First-principles data

LiCdBS3 in Cc, (11-1) surface; r2SCAN+rVV10; surface energy per unit area 0.58 J m-2
InAl4As5 in I-4m2, (001) surface; r2SCAN+rVV10; surface energy per unit area 1.04 J m-2
PF3 in Cm, #8; the Bethe-Salpeter equation for an X-ray absorption spectrum (on r2SCAN's bands); σ_abs at the first P K-edge XAS peak (BSE) 1.27 Mb
Sc3S4 in Cmmm; DFT-PBEsol; mass per unit volume 3.26 g/cm3; DOS at E_F 0.24 per eV per atom
TlAsO3(100) surface in P21/c, #14; DFT-r2SCAN; surface energy per unit area 0.15 J m-2
ZrMo6O20 in P-1, #2; DFT-r2SCAN; total magnetic moment per atom 0.00 μ_B/atom
Cs2LiBiO3(111) surface in P213, #198; DFT-r2SCAN; surface energy per unit area 0.31 J m-2
CsSn3SiB7N7F11 in P1, #1; HSE06, of the electrons alone, at long wavelengths; refractive index (RI) 1.584; Δn 0.205
SnNb2O6 in C2/c; DFT-r2SCAN; mean atomic volume 13.0 Å³/atom [measured: volume = 12.87 Å³/atom (diffraction)]
Zn4SiO6 in P3, #143, carriers: electrons; PBEsol, with the gap widened to HSE06's; high-frequency dielectric constant with the band gap corrected to the HSE06 value 3.1; static permittivity ε_s (HSE06-corrected band gap) 8.5
3R-CuRhO2; DFT-HSE06; theoretical E_g 2.25 eV [measured: band gap = 1.9 eV (3-layer polytype, powder, absorption edge in diffuse reflectance)]
orthorhombic CuTa2O6; r2SCAN+U; formation energy from the elements -2.67 eV atom⁻¹